Calculated properties

| Crystal | Space group | Case | Method | Remark | Calculated band gap [eV] | measured |
|---|---|---|---|---|---|---|
| VW2NbC4 | Cmmm | - | HSE06 | - | 0.0 | - |
| WMoGe2Si2 | Amm2, no. 38 | - | HSE06 | - | 0.0 | - |
| Ga4BAs5 | I-4m2, no. 119 | uniaxial strain ε = -2% along [100] | revPBE0 | - | 1.8 | - |
| gallium phosphate | I-4, no. 82 | - | HSE06 | - | 6.7 | GaPO4 (P3121): band gap = 7.1 eV |
| CaYSeS | R3m, no. 160 | [0001], [1-100] shear strain component = +1.2% | optPBE-vdW | - | 0.0 | - |
| Ti2MoGe2Si4 | C222, no. 21 | - | HSE06 | - | 0.0 | - |
| Ge2Si | P3m1, no. 156 | -2.25% equibiaxial strain in (0001), other strain components zero | GFN1-xTB (tight binding) | doubtful: the gap is so narrow that the bands may be crossed or inverted | 0.1 | - |
| Mn5HgS2Te4 | P3m1 | - | HISS | not the ground state | 1.2 | - |
| Ta2Ru3VN6 | P-6m2, no. 187 | fixed Ta2Nb3VN6 cell | optPBE-vdW | - | 0.0 | - |
| monoclinic VBiO4 | C2/c | - | evGW@r2SCAN | - | 4.2 | - |
| SnZnO2 | P63mc | - | HSE06 | - | 1.6 | - |
| SrNiGeN | P4/nmm, no. 129 | - | r²SCAN | - | 0.0 | - |